Computed values

GeSiO4 (space group Cmmm), +3% uniaxial strain along [010] | optB88-vdW | cell volume per atom: 9 Å^3/atom
TaNbN2 (space group Cm) | MACE-MPA-0 (machine-learned potential) | cell volume per atom: 11 Å^3/atom
Li2Zn2GaSb (space group R3m) | DFT-LDA | cell volume per atom: 18 Å^3/atom
InLi₂Sb (space group #123) | SCAN (remark: doubtful: the k-mesh, or the interpolation on it, may be too coarse) | cell volume per atom: 20 Å^3/atom
delta′-Ti₂N, (001) biaxial strain, ε = -1.5% | PET-OMat-S (machine-learned potential) | cell volume per atom: 13 Å^3/atom [experimental value: unstrained Ti2N (I41/amd): volume = 12.58 Å³/atom (diffraction)]
β-Si₃N₄, uniaxially strained by +2.4% along [11̄00] | GFN1-xTB (tight binding) | cell volume per atom: 11 Å^3/atom [experimental value: unstrained Si3N4 (P63/m): volume = 10.39 Å³/atom (200 K, diffraction)]
GaInO₃ (space group #161) | DFT (PBEsol) | cell volume per atom: 11 Å^3/atom [experimental value: GaInO3 (P63/mmc): volume = 11.42 Å³/atom (diffraction)]
B20 CoSi, (001) biaxial strain, ε = +3.6% | GFN1-xTB (tight binding) | cell volume per atom: 12 Å^3/atom
BaMgSe2O7 (space group Ama2) | r2SCAN meta-GGA | cell volume per atom: 13 Å^3/atom
2H-WS₂ | r2SCAN+rVV10 | cell volume per atom: 18 Å^3/atom [experimental value: volume = 17.68 Å³/atom (diffraction)]
NiZrHf₂Si₄ (space group #6) | DFT (PBEsol) | cell volume per atom: 16 Å^3/atom
rock-salt ZnO (space group Fm-3m) | SCAN | cell volume per atom: 10 Å^3/atom [experimental value: ZnO (P63mc): volume = 11.80 Å³/atom (diffraction)]
PbGe₂Si₇ (space group #160) | GFN1-xTB (tight binding) | cell volume per atom: 24 Å^3/atom
TiPb₂SiO₆ (space group #123) | DFT (PBE) | cell volume per atom: 12 Å^3/atom
Cs₂Se (space group #194) | r2SCAN meta-GGA | cell volume per atom: 42 Å^3/atom
isoferroplatinum (FePt₃) | DFT (PBEsol) | cell volume per atom: 14 Å^3/atom [experimental value: volume = 14.42 Å³/atom (diffraction)]
NbWMo2Ge8 (space group Pmmm) | PBE+rVV10L | cell volume per atom: 16 Å^3/atom
WMoSe4 (space group P-6m2) | PET-OMat-S+D3(BJ) (machine-learned potential) | cell volume per atom: 20 Å^3/atom
AlCuAgPt (space group #47) | DFT (PBEsol) | cell volume per atom: 14 Å^3/atom
As₃Ga₃N₄Sb₂ (space group #156), at 1 gigapascals | rVV10 | cell volume per atom: 18 Å^3/atom
Sn₂Al₂Pd (space group #164) | DFT-LDA | cell volume per atom: 20 Å^3/atom
LiAgH₂O₂ (space group #6) | DFT (PBEsol) | cell volume per atom: 10 Å^3/atom
PtSeS (space group #156), (0001) biaxial strain, ε = -1.5% | rev-vdW-DF2 | cell volume per atom: 19 Å^3/atom
ordered Mg₀.₅Zn₀.₅O (space group #160), (0001) biaxial strain, ε = +0.5% | MACE-MPA-0 (machine-learned potential) | cell volume per atom: 12 Å^3/atom